cubic Li2MnRh (Fm-3m), 3 GPa
functional: DFT (LDA)
density of states within about 0.2 eV of the Fermi level: 0.380 states/eV per atom
mean Fermi velocity: 4.797 10⁵ m/s
spin polarisation near the Fermi level: -16.12 %
largest spin moment on one atom: 3.727 μB

tetragonal Ge3MgRh (I4mm)
functional: DFT-PBEsol
density of states within about 0.2 eV of the Fermi level: 0.337 states/eV per atom
Drude plasma energy (mean over directions): 5.372 eV
Drude plasma energy (in the basal plane): 6.155 eV
Drude plasma energy (along c): 3.288 eV
resistivity times mean free path, ρλ (mean over directions): 13.69 10⁻¹⁶ Ω m²
resistivity times mean free path, ρλ (in the basal plane): 10.57 10⁻¹⁶ Ω m²

TiO (P42/mmc), at 10 GPa
functional: DFT (LDA)
remark: doubtful
density of states within about 0.2 eV of the Fermi level: 0.582 states/eV per atom

HfZr2TaSi4 (Pmm2)
functional: MS2
density of states within about 0.2 eV of the Fermi level: 0.450 states/eV per atom

rhombohedral Sb, 1.5 GPa
functional: revTPSS
remark: doubtful
density of states within about 0.2 eV of the Fermi level: 0.098 states/eV per atom

rock-salt InTe, 3 GPa
functional: DFT-PBEsol
density of states within about 0.2 eV of the Fermi level: 0.457 states/eV per atom

Ba2FeNbO6 (P4/mmm)
functional: DFT-PBEsol
remark: not the ground state
density of states within about 0.2 eV of the Fermi level: 0.261 states/eV per atom
spin polarisation near the Fermi level: -42.75 %
largest spin moment on one atom: 3.314 μB

hexagonal C2SiW (P63mc), uniaxially strained by +3% along [11-20]
functional: DFT-PBEsol
density of states within about 0.2 eV of the Fermi level: 0.347 states/eV per atom

cubic Bi2Sn3 (Pn-3m), uniaxial ε_[111] = +4.5%, ε⊥ = 0
functional: DFT-PBEsol
remark: doubtful: the k-mesh, or the interpolation on it, may be too coarse
density of states within about 0.2 eV of the Fermi level: 0.389 states/eV per atom

tetragonal Se3Sn2TeZn2 (P4/mmm)
functional: DFT-r2SCAN
density of states within about 0.2 eV of the Fermi level: 0.209 states/eV per atom

Zr2CN (P4/mmm), -1.5% biaxial strain in the (100) plane
functional: DFT-PBE
density of states within about 0.2 eV of the Fermi level: 0.249 states/eV per atom
mean Fermi velocity: 8.100 10⁵ m/s
energy relative to the unstrained cell: 9.521 meV/atom
mean in-plane stress, positive in tension: -8.081 GPa

tetragonal Cu2NiZn (P4/mmm), ε_biax = +1% in the (001) plane
functional: RPBE
density of states within about 0.2 eV of the Fermi level: 0.306 states/eV per atom
mean Fermi velocity: 6.110 10⁵ m/s
energy relative to the unstrained cell: 1.108 meV/atom
mean in-plane stress, positive in tension: 1.506 GPa

monoclinic Ge2Si2Ti3W (Pm)
functional: DFT (LDA)
density of states within about 0.2 eV of the Fermi level: 0.543 states/eV per atom

orthorhombic CaNiOS (Pmmm)
functional: revPBE
density of states within about 0.2 eV of the Fermi level: 0.544 states/eV per atom
mean Fermi velocity: 3.623 10⁵ m/s
spin polarisation near the Fermi level: -60.11 %
largest spin moment on one atom: 0.693 μB

stannite-type Cu2GeTe4Zn
functional: optB88-vdW
remark: doubtful
density of states within about 0.2 eV of the Fermi level: 0.077 states/eV per atom

tetragonal C2Sc3Tl2V3 (P-4m2), ε_biax = +1% in the (110) plane
functional: DFT-r2SCAN
density of states within about 0.2 eV of the Fermi level: 0.396 states/eV per atom
spin polarisation near the Fermi level: 37.86 %
largest spin moment on one atom: 1.943 μB

L21 MnNi2Sn
functional: DFT-PBEsol
density of states within about 0.2 eV of the Fermi level: 0.643 states/eV per atom
mean Fermi velocity: 4.532 10⁵ m/s
spin polarisation near the Fermi level: -25.50 %
largest spin moment on one atom: 3.549 μB

NiO, two-dimensional structure, strained +0.75% along both in-plane axes
functional: DFT-PBEsol
density of states within about 0.2 eV of the Fermi level: 0.699 states/eV per atom
spin polarisation near the Fermi level: -40.02 %
largest spin moment on one atom: 0.863 μB
energy relative to the unstrained cell: 2.715 meV/atom
mean in-plane stress, positive in tension: 1.659 N/m

FeB-type NiY
functional: DFT (LDA)
density of states within about 0.2 eV of the Fermi level: 0.744 states/eV per atom

monoclinic MoNbS6W (Cm), ε_biax = +3% in the (010) plane
functional: GFN1-xTB (tight binding)
density of states within about 0.2 eV of the Fermi level: 0.649 states/eV per atom
energy relative to the unstrained cell: 10.32 meV/atom
mean in-plane stress, positive in tension: 2.961 GPa

cubic MoSi2 (Fm-3m)
functional: DFT-PBEsol
density of states within about 0.2 eV of the Fermi level: 0.758 states/eV per atom
mean Fermi velocity: 4.455 10⁵ m/s
energy relative to the P6222 structure: 864.2 meV/atom

fcc Cu
functional: DFT-PBEsol
density of states within about 0.2 eV of the Fermi level: 0.296 states/eV per atom
mean Fermi velocity: 10.98 10⁵ m/s
shear modulus (Hill average): 58.93 GPa
Young's modulus (Hill average): 158.1 GPa
elastic constant C11: 206.1 GPa
elastic constant C12: 146.0 GPa
observed: shear modulus = 46 GPa (99.90% pure), Young's modulus = 117 GPa (fcc), C11 = 168.7 GPa (fcc, 300 K, resonant ultrasound spectroscopy), C12 = 123 GPa (fcc, single crystal, 298 K)

tetragonal HfN5Ti4 (I4/m), uniaxial ε_[001] = +3%, ε⊥ = 0
functional: DFT-PBE
density of states within about 0.2 eV of the Fermi level: 0.449 states/eV per atom
energy relative to the unstrained cell: 14.12 meV/atom
uniaxial stress, positive in tension: 14.57 GPa

simple cubic Bi (Pm-3m)
functional: r2SCAN+D3(BJ)
density of states within about 0.2 eV of the Fermi level: 0.538 states/eV per atom